optB88-vdW gives Nb substituting for Ti in TiMoSe4 (P-6m2) (25% Nb) a density of states within about 0.4 eV of the Fermi level of 0.374 states/eV per atom.

rVV10 gives a neutral Se vacancy (next to 3 Sb) in a sheet of GeSb2Se2Te2 (28-atom cell) (remark: doubtful) an ionization potential of 5.89 eV.

PET-OMAD-S (machine-learned potential) predicts that the hafnium tantalum carbide HfTaC2 (P4/mmm, No. 123) (remark: without LO-TO splitting) has a top optical phonon of 633 cm⁻¹.

rev-vdW-DF2 gives GeBiSbTe4 (R3m, No. 160) a volume of 31.8 Å³ per atom.

PBE+D3(BJ) gives Au incorporated on the Cd sublattice in greenockite (CdS) (substitution level 1/18) (remark: doubtful) a net spin moment of the cell of 0.271 μB and a largest spin moment on one atom of 0.071 μB.

Experiment gives AlAs (F-43m) an electron affinity of 3.5 eV (300 K). DFT-PBE predicts that the (10-10) face of wurtzite AlAs (14.0 Å slab) has an electron affinity of 3.83 eV.

In experiments on Co (cubic close-packed (fcc), nanocrystalline, Fm-3m), the ordered moment is 1.8 μB (film, 21.6 nm, for Co, 300 K, SQUID magnetometry). DFT-r2SCAN predicts that fcc Co has a density of states within about 0.2 eV of the Fermi level of 0.661 states/eV per atom, a mean Fermi velocity of 5.415 10⁵ m/s, a spin polarisation near the Fermi level of -60.87 % and a largest spin moment on one atom of 1.960 μB.

In the lab, As2Te3 (C2/m) shows a = 14.4 Å (300 K, on the paper's own axes) and a density of 6 g/cm³ (monoclinic, single crystal, 293 K). r2SCAN+D3(BJ) predicts that alpha-As2Te3 has a lattice constant a of 14.56 Å, a lattice constant b of 4.019 Å, a lattice constant c of 9.953 Å, a density of 6.099 g/cm³, a mean distance to the nearest neighbour of 2.706 Å and a β of the conventional cell of 95.02 °.

DFT-r2SCAN gives AlInGaAs3 (Cc) a mean distance from In to its 4 nearest neighbours of 2.628 Å and a mean distance from Al to its 4 nearest neighbours of 2.461 Å.

MACE-MPA-0 (machine-learned potential) predicts that a neutral missing B atom in SbBN2 (P-3m1, No. 164) (supercell size: 32 atoms, reference: pure elements) (remark: doubtful: it includes the strain energy of another functional's geometry) has a defect formation energy of 4.79 eV.

DFT-r2SCAN gives intermetallic Li4Mg (C2/m, No. 12) a density of states within about 0.2 eV of the Fermi level of 0.464 states/eV per atom.

DFT-PBE gives intermetallic CoPtCu (P3m1, No. 156) a density of states within about 0.2 eV of the Fermi level of 0.896 states/eV per atom, a mean Fermi velocity of 3.808 10⁵ m/s, a spin polarisation near the Fermi level of -62.75 % and a largest spin moment on one atom of 1.794 μB.

MACE-MPA-0 (machine-learned potential) gives BiCdO2Br (P21/m, No. 11) a volume of 21.7 Å³ per atom.

DFT-r2SCAN gives WMoGe2Si2 (C2/m) a density of states within about 0.4 eV of the Fermi level of 0.143 states/eV per atom.

EAM (force field) predicts that the (110) face of L10 AuAg (10.3 Å slab) has a surface energy of 1.04 J/m².

DFT-PBE gives the (100) face of zirconium nickel germanide ZrNiGe2 (Pmn21, No. 31) (3.9 Å slab) a mean distance to the nearest neighbour of 2.513 Å, a distance between the film's outermost nuclei of 2.938 Å and a shortest distance between two atoms of 2.451 Å.

DFT-r2SCAN predicts that the tantalum titanium niobium oxide TaTiNb2O8 (Pmmm, No. 47) has a density of states within about 0.4 eV of the Fermi level of 0.458 states/eV per atom, a spin polarisation near the Fermi level of 30.46 % and a largest spin moment on one atom of 0.473 μB.

DFT (LDA) gives the (110) face of LaSO (Cmce, No. 64) (5.4 Å slab) an electron affinity of 2.07 eV.

As measured, Ca (Fm-3m) has a band gap of 0 eV (fcc, a metal, no gap). r2SCAN+D3(BJ) gives fcc Ca a calculated band gap of 0.00 eV.

DFT-PBEsol gives a neutral Al-on-Sb antisite (next to 1 Al and 3 Ga) in Ga2AlPSb2 (P3m1) (24-atom cell, from the pure elements) a defect formation energy of 1.61 eV.

DFT-PBEsol gives the (100) face of anti-K2NiF4-type Bi2Ca4O (9.4 Å slab) an electron affinity of 2.82 eV.

Experimentally, Si3N4 (phase not stated) has a mean surface energy of 1.8 J/m² (clean powder surface). DFT (LDA) predicts that the (0001) face of β-Si3N4 (4.4 Å slab) (remark: doubtful: it includes the strain energy of another functional's geometry) has a surface energy of 3.38 J/m².

DFT-r2SCAN predicts that W incorporated on the Mo sublattice (site 1 of 2) in molybdenum nitride MoN (P63/mmc, No. 194) (-0.8% (0001) epitaxial strain, dopant fraction 1/16) has a substitution energy of 0.19 eV.

DFT-r2SCAN predicts that As incorporated on the P sublattice (site 3 of 4) in tantalum niobium phosphide TaNbP2 (P1, No. 1) (substitution level 1/12) has a calculated gap between filled and empty levels of 0.000 eV.